First-principles data

With LDA, we obtain for a two-dimensional structure of Bi₃SbTe₆ (#8) (1-layer slab) an ionization energy of 5.25 eV.
Calculations on the (11-20) facet of GaAl₄PAs₄ (#160) (6.0 Å slab) with PBEsol0 yield an ionization energy of 6.18 eV.
With PBE+D4, we obtain for the (110) facet of zincblende gallium phosphide (7.7 Å slab) an ionization energy of 5.31 eV. Measurements on it find an ionisation energy of 6.01 eV ((110) face).
Calculations on the (100) facet of Sr₂TiSnO₆ (#127) (8.5 Å slab) with optB88-vdW yield an ionization energy of 6.12 eV.
With PBE+D3(BJ), we obtain for the (010) surface of InGaAlSb3 (Imm2) (4.4 Å film) an ionization energy of 4.85 eV.
Calculations on a two-dimensional structure of Sn₃H (F substitution at the outermost H sites) with GGA-PBE (remark: doubtful: the k-points may have missed a band edge, or a crossing of bands) yield an ionization energy of 6.86 eV.
With GGA-PBEsol, we obtain for the (100) facet of GeSc₂Te₄ (#119) (8.9 Å slab) an ionization energy of 4.81 eV.
Calculations on a thin film exposing the (001) face of strontium sulfide (SrS) (approx. thickness 12 Å, Ba instead of the outermost Sr) with PBE0@PBE yield an ionization energy of 4.87 eV.
With GGA-PBEsol, we obtain for the (010) facet of YIn₂N₃ (#71) (9.6 Å slab) an ionization energy of 4.11 eV.
Calculations on a sheet of Sb2SSeTe (R3m) (2 layers) with PBE+D3(BJ) (remark: doubtful) yield an ionization energy of 5.84 eV.
Calculations on the (100) surface of Mg2SnSiN4 (I-4) (9.4 Å film) with GGA-PBEsol yield an ionization energy of 5.21 eV.
With GGA-PBE, we obtain for the (110) facet of chalcopyrite copper aluminum diselenide (6.0 Å slab) an ionization energy of 5.49 eV.
With r²SCAN, we obtain for the (010) facet of příbramite (copper antimony diselenide) (#62) (6.1 Å slab) an ionization energy of 5.13 eV. Measurements on CuSbSe2 (Pnma) find an ionisation energy of 4.88 eV (hydrazine solution-processed film).
Calculations on the (11-20) facet of Al₄P₃Sb (#160) (4.0 Å slab) with r²SCAN yield an ionization energy of 5.93 eV.
With GGA-PBE, we obtain for the (110) facet of cubic aluminum phosphide (5.8 Å slab) an ionization energy of 5.58 eV.
With GGA-PBE, we obtain for the (11-20) facet of In₅P₃Sb₂ (#160) (6.5 Å slab) an ionization energy of 4.95 eV.